Calculated properties

* Ge11AsSi4 (P3m1), distant pair: LDA calculated gap between filled and empty levels 0.000 eV
* ordered Ge0.25Si0.75 (Cm), neutral Si vacancy (VSi) (site 1 of 9), 36-atom host supercell: HSEsol (remark: doubtful: the moment doesn't fit the electron count, so bands are partly filled on this k-mesh) calculated gap between filled and empty levels 0.000 eV, net spin moment of the cell 0.506 μB, largest spin moment on one atom 0.121 μB
* ordered In0.25Ga0.75Sb (R3m): LDA calculated gap between filled and empty levels 0.000 eV
* ordered WS1.25Se0.75 (P3m1), substitutional N on the S site (NS) (site 4 of 5), 1 of 15 replaced: LDA calculated gap between filled and empty levels 0.000 eV
* ordered InP0.25As0.75 (Amm2), substitutional Sn on the As site (SnAs) (site 2 of 2), x_Sn = 16.7%: r²SCAN calculated gap between filled and empty levels 0.000 eV
* ordered Ga0.5Al0.5As (P3m1), neutral As-on-Ga antisite (AsGa) (site 1 of 3), 48-atom host supercell: PBE calculated gap between filled and empty levels 0.000 eV
* Al7As4Sb3 (R3m), neutral Al vacancy (VAl) (site 2 of 7), 42-atom host supercell: HSE06 calculated gap between filled and empty levels 0.000 eV
* Hf3S5Se (P3m1), neutral Hf vacancy (VHf) (site 2 of 3), 36-atom host supercell: LDA (remark: doubtful: the moment doesn't fit the electron count, so bands are partly filled on this k-mesh) calculated gap between filled and empty levels 0.000 eV, calculated widest gap near the Fermi level 0.286 eV [experiment: undoped Hf3S5Se (alloy, P-3m1): band gap 1.73 eV (300 K, optical absorption edge)]
* scotlandite (lead sulfite), substitutional Ga on the Pb site (GaPb), 1 of 6 replaced: PBE0@PBE calculated gap between filled and empty levels 2.485 eV, net spin moment of the cell 1 μB, largest spin moment on one atom 0.349 μB
* SrAg4PbO4 (C2), N substituting for O (3-fold site), 1 in 12: HSE06@PBE calculated gap between filled and empty levels 1.344 eV, net spin moment of the cell 1 μB, largest spin moment on one atom 0.206 μB
* ordered InSe0.5S0.5 (Pm), substitutional Sb on the S site (SbS) (site 2 of 2), 1 of 8 replaced: LDA calculated gap between filled and empty levels 0.000 eV
* RhCo3Si4 (R3), substitutional Ga on the Si site (GaSi) (next to 6 Co, 1 Rh and 6 Si), 1 of 16 replaced: PBE calculated gap between filled and empty levels 0.000 eV
* Sn3Si5 (Pm): optB88-vdW calculated gap between filled and empty levels 0.117 eV